First-principles data

| crystal | space group | case | measured | functional | remark | highest-frequency Γ mode without LO–TO splitting [cm-1] |
|---|---|---|---|---|---|---|
| InB5N2Sb4 | P3m1, trigonal | - | - | MACE-MPA-0 (machine-learned potential) | without LO-TO splitting | 900 |
| thallium bismuth disulfide | R-3m, rhombohedral | uniaxial [11-20] strain of -3.6%, laterally clamped | - | DFT-LDA | without LO-TO splitting | 252 |
| GeSi3 | R3m | at 4 GPa | Si0.75Ge0.25 (diamond-type random alloy, Fd-3m): highest zone-centre phonon = 502 cm⁻¹ (film, 300 K, Raman scattering) | GFN1-xTB (tight binding) | without LO-TO splitting | 479 |
| GaIr2Sb | P-6m2, hexagonal | - | - | DFT (PBE) | without LO-TO splitting | 181 |
| SiGe5Sb8 | Pm, monoclinic | - | - | PET-MAD-S 1.6 (machine-learned potential) | without LO-TO splitting | 342 |
| WC-type niobium mononitride | P-6m2, hexagonal | +1% biaxial strain parallel to (0001), zero out-of-plane strain | - | r2SCAN meta-GGA | without LO-TO splitting | 516 |
| Ga2AgLi | P2/m, monoclinic | - | - | MACE-MPA-0 (machine-learned potential) | without LO-TO splitting | 314 |
| ScGeSbS4 | Cmme, orthorhombic | - | - | PET-OMat-S (machine-learned potential) | without LO-TO splitting | 273 |